Simulation summary

C6H8N10O10 [P-1] was studied in HSE06+D3, where its volume equals 10 A^3/atom. In experiments on C6H8N10O10 (P-1), the volume is 10.11 Å³/atom (173 K, diffraction).
Zr4PtCu [I422] was studied in EAM (force field), where its volume equals 20 A^3/atom.
Within SevenNet-l3i5 (machine-learned potential), HfZrSi2 [P4/mmm] (+3% uniaxial strain along [100]) is found to have a volume of 20 A^3/atom.
tetragonal LuSbO4 [I4_1/amd] was studied in GGA-PBEsol, where its volume equals 14 A^3/atom.
Within r²SCAN, trigonal InB2NSb2 [P3m1] is found to have a volume of 18 A^3/atom.
cubic CrIn [Fd-3m] was studied in SevenNet-0 (machine-learned potential), where its volume equals 18 A^3/atom.
Cd2In3MnS8 [R-3m] was studied in LDA (remark: doubtful), where its volume equals 21 A^3/atom.
alpha-cristobalite SiO2 [P41212] was studied in rev-vdW-DF2, where its volume equals 14 A^3/atom. When SiO2 (P41212) is measured, the volume is 14.36 Å³/atom (301 K, diffraction).
orthorhombic Hf4Zr2FeAs2 [Amm2] ([010] axis strained uniaxially by -1%) was studied in r²SCAN, where its volume equals 19 A^3/atom.
orthorhombic Co3Ga2Ge [Cmmm] ((100)-layered antiferromagnetic order) was studied in GGA-PBEsol, where its volume equals 12 A^3/atom.
Within r²SCAN, orthorhombic NiPdIn2 [Pmm2] ((001) in-plane biaxial strain of -0.5%) is found to have a volume of 16 A^3/atom.
Within r²SCAN, orthorhombic ScNiO3 [Pnma] ((010)-layered antiferromagnetic order) is found to have a volume of 10 A^3/atom.
Within HSE, RbTaCl6 [R-3m] (remark: doubtful: two programs disagree under PBEsol) is found to have a volume of 31 A^3/atom.
Within HSE, monoclinic BaMgAg2Au3 [C2] is found to have a volume of 22 A^3/atom.
Within EAM (force field), monoclinic TiTa2Mo4 [C2/m] is found to have a volume of 16 A^3/atom.
CaPdSb [P63/mmc] was studied in GGA-PBEsol, where its volume equals 24 A^3/atom.
orthorhombic Ca2Pt2Zn [Immm] was studied in GGA-PBEsol, where its volume equals 20 A^3/atom.
tetragonal SmLa2O4Cl [P4/mmm] was studied in GGA-PBEsol, where its volume equals 18 A^3/atom.
NiO2 [P63mc] was studied in LDA, where its volume equals 9 A^3/atom.
tetragonal Y4Ir3Au [P4/mmm] (pressurized to 3 GPa) was studied in r²SCAN, where its volume equals 20 A^3/atom.
tetragonal LaTeSe2O [P4/nmm] ((001) in-plane biaxial strain of +1.5%) was studied in MACE-MPA-0 (machine-learned potential), where its volume equals 24 A^3/atom.
Within MACE-MPA-0+D3(BJ) (machine-learned potential), rhombohedral MgGa2HfO6 [R3] ([0001] axis strained uniaxially by -1.5%) is found to have a volume of 11 A^3/atom.
Within vdW-DF-cx, orthorhombic Ir4CuAl3 [Pmmm] is found to have a volume of 13 A^3/atom.
monoclinic CoGe was studied in HSE, where its volume equals 13 A^3/atom.